Computed values

compound & space group & measured & theory & result \\
\hline
Ti$_2$CSn MAX phase & P6$_3$/mmc, No. 194 & - & PW91 & density of states within about 0.2 eV of the Fermi level 0.458 states/eV per atom \\
hexagonal zinc selenide & P6$_3$/mmc, No. 194 & ZnSe (F-43m): formation enthalpy = -160 kJ/mol (298 K, thermochemical tables) & PW91 & energy of formation -0.41 eV per atom \\